{"formula": "AgPd", "sg": "P3m1", "case": "+2.4% biaxial strain in the (11-20) plane, other dimensions held", "xc": "PET-OMat-S (machine-learned potential)", "strain energy [meV per atom]": 14.70, "average in-plane normal stress (+ tensile, − compressive) [GPa]": 5.564}
{"formula": "monoclinic SnBeS₂", "sg": "Cm, no. 8", "xc": "MACE-MPA-0+D3(BJ) (machine-learned potential)", "bulk modulus B [GPa]": 39}
{"formula": "SiGe", "sg": "P-6m2", "case": "-1.6% biaxial strain in the (0001) plane", "xc": "r2SCAN", "remark": "without LO-TO splitting", "top zone-centre optical mode [cm-1]": 476, "lab value": "Si0.5Ge0.5 (diamond-type random alloy, Fd-3m): highest zone-centre phonon = 490 cm⁻¹ (film, 300 K, Raman scattering)"}
{"formula": "BaSr2Sb2", "sg": "Cmc21", "xc": "PET-OMat-S (machine-learned potential)", "lowest Γ-point phonon frequency excluding acoustic modes (imaginary reported as negative) [cm-1]": 38.67}
{"formula": "B1 InN", "case": "on the lattice of HfN", "xc": "PBE", "remark": "without LO-TO splitting", "top zone-centre optical mode [cm-1]": 363, "lab value": "InN (F-43m): highest zone-centre phonon = 457 cm⁻¹ (film, Raman scattering)"}
{"formula": "SnSe₂", "case": "freestanding sheet", "xc": "HSE06", "electron affinity (EA) [eV]": 5.07}
{"formula": "ZnSiN2", "sg": "P3m1", "xc": "PET-MAD-S 1.6 (machine-learned potential)", "G_Hill [GPa]": 104.0, "isotropic Young's modulus in the Voigt–Reuss–Hill (VRH) scheme [GPa]": 262.8, "C11 [GPa]": 337.0, "C12 [GPa]": 123.5, "C13 [GPa]": 84.88, "C33 [GPa]": 405.4}
{"formula": "monoclinic Ta₂Nb₃N₅", "sg": "Cm, no. 8", "case": "+2% biaxial strain in the (001) plane, other dimensions held", "xc": "PBE", "strain energy [meV per atom]": 20.47, "average in-plane normal stress (+ tensile, − compressive) [GPa]": 14.54}
{"formula": "Zr3HfSe8", "sg": "Pmm2", "xc": "GFN1-xTB (tight binding)", "remark": "doubtful: it relaxed to a cell whose proportions differ from the given one's by over 8%", "volume per atom [Å3/atom]": 25.2}
{"formula": "tetragonal Cd₃F₂Br₄", "sg": "I4/mmm, no. 139", "case": "+2.4% biaxial strain in the (001) plane", "xc": "r2SCAN", "strain energy [meV per atom]": 6.591, "average in-plane normal stress (+ tensile, − compressive) [GPa]": 1.366}
{"formula": "tetragonal SrCaZr₂O₆", "sg": "P4/mmm, no. 123", "case": "on the lattice of SrCaTi2O6", "xc": "PBEsol", "effective mass of electrons [m₀]": 0.43}
{"formula": "monoclinic ZrS₂", "sg": "P2₁/c, no. 14", "xc": "LDA", "effective mass of electrons [m₀]": 0.53}
{"formula": "monoclinic Ba₃Cd₂As₄", "sg": "C2/m, no. 12", "case": "+1% biaxial strain in the (100) plane", "xc": "PBE", "lattice parameter a [Å]": 17.21, "lattice constant b [Å]": 4.692, "unit-cell parameter c [Å]": 7.477, "mass density [g/cm^3]": 5.573, "average distance from each atom to its closest neighbor [Å]": 2.933, "d_min(Ba–first shell) [Å]": 3.290, "lab value": "Ba3Cd2As4 (C2/m): a = 17.089, b = 4.608, c = 7.304 Å (single crystal, 296 K, single-crystal X-ray diffraction, on the paper's own axes)"}
{"formula": "MnFePt2", "sg": "Pmmm", "xc": "r2SCAN", "remark": "not the ground state; doubtful: it includes the strain energy of another functional's geometry", "formation energy per atom [eV/atom]": -0.48}
{"formula": "rutile GeO2", "sg": "P42/mnm", "case": "-1% uniaxial strain along [001]", "xc": "rigid-ion Morse (force field)", "remark": "without LO-TO splitting", "top zone-centre optical mode [cm-1]": 978, "lab value": "unstrained GeO2 (rutile, P42/mnm): highest zone-centre phonon = 870 cm⁻¹ (single crystal, B2g, Raman)"}
{"formula": "rhombohedral NiAl₃", "sg": "R3̄m, no. 166", "case": "+1.5% biaxial strain in the (0001) plane, other dimensions held", "xc": "PBEsol", "average distance from each atom to its closest neighbor [Å]": 2.552, "d_min(Al–first shell) [Å]": 2.453, "longest Al–X distance (X = first-shell neighbor) [Å]": 2.858}
{"formula": "hexagonal Rh₅B₄", "sg": "P6₃/mmc, no. 194", "case": "-1% uniaxial strain along [11-20]", "xc": "PBEsol", "strain energy [meV per atom]": 0.675, "stress along the uniaxial loading direction (positive for tension) [GPa]": -1.937}
{"formula": "SnPbBi₄Te₈", "case": "freestanding sheet", "xc": "HSE06@PBE", "remark": "doubtful", "electron affinity (EA) [eV]": 5.06}
{"formula": "cubic Pb₂ZrTiO₆", "sg": "Fm3̄m, no. 225", "case": "at 2.5 GPa", "xc": "mBJ", "computed energy gap [eV]": 3.11}
{"formula": "monoclinic Ga₂Al₂N₃As", "sg": "Cm, no. 8", "case": "+2% biaxial strain in the (010) plane", "xc": "PET-MAD-S 1.6 (machine-learned potential)", "volume per atom [Å3/atom]": 13.6}
{"formula": "orthorhombic TaNbO₅", "sg": "Pmc2₁, no. 26", "xc": "PBEsol", "volume per atom [Å3/atom]": 17.3}
{"formula": "rock-salt CsBr", "sg": "Fm-3m", "xc": "HSE06", "computed energy gap [eV]": 5.40, "lab value": "CsBr (Pm-3m): band gap = 7.3 eV"}
{"formula": "MoNi3", "sg": "Pmmn", "case": "+1.5% shear strain between [010] and [001]", "xc": "MACE-MPA-0 (machine-learned potential)", "strain energy [meV per atom]": 0.898, "shear component of the stress tensor [GPa]": 1.602}
{"formula": "L10 AlMn", "xc": "LDA", "volume per atom [Å3/atom]": 12.3}